Computed values

| formula | symmetry | case | functional | remark | magnetic moment per atom [Bohr magnetons per atom] | lab value |
|---|---|---|---|---|---|---|
| Fe$_3$Co$_2$NiB$_2$ | #4 | - | DFT (PBE) | - | 1.15 | - |
| Mo$_3$Cr$_3$C$_4$ | #38 | - | DFT (PBE) | - | 0.00 | - |
| rutile VO$_2$ | - | +1.6% biaxial strain in the (100) plane | r2SCAN meta-GGA | - | 0.33 | - |
| VNiP | #216 | - | r2SCAN meta-GGA | - | 0.67 | - |
| FeTaO$_2$Se$_2$ | #65 | - | DFT-LDA | not the ground state | 0.00 | - |
| NbMnC | #30 | +1.2% uniaxial strain along [001] | r2SCAN meta-GGA | - | 0.69 | - |
| Na$_2$MnCoAs$_2$ | #115 | +1.6% biaxial strain in the (110) plane | r2SCAN meta-GGA | - | 0.83 | - |
| LaLuNi$_2$O$_6$ | #44 | spins alternating (110) planes | DFT (PBE) | - | 0.00 | - |
| Mn$_2$Fe$_5$NiB$_4$ | #6 | - | DFT-LDA | doubtful | 0.52 | - |
| CoMo | Pm-3m | on the lattice of WMo | AM05 | - | 1.12 | - |
| MgMnOSe | #6 | -1% biaxial strain in the (010) plane | DFT (PBE) | - | 0.00 | - |
| Cr$_2$PCl | #99 | - | r2SCAN meta-GGA | - | 0.00 | - |
| Fe$_6$CoPd$_5$ | #123 | - | DFT (PBEsol) | - | 1.69 | - |
| Fe$_5$Co$_2$PtNi$_2$ | #99 | - | DFT-LDA | - | 1.88 | - |
| MnSeO4 | Pnma | - | r2SCAN+rVV10 | not the ground state | 0.83 | - |
| TiAl3-type VPt$_3$ | - | - | PW91 | not the ground state | 0.17 | saturation moment per atom = 0.025 μB (4.2 K, high-field magnetization to 150 kOe) |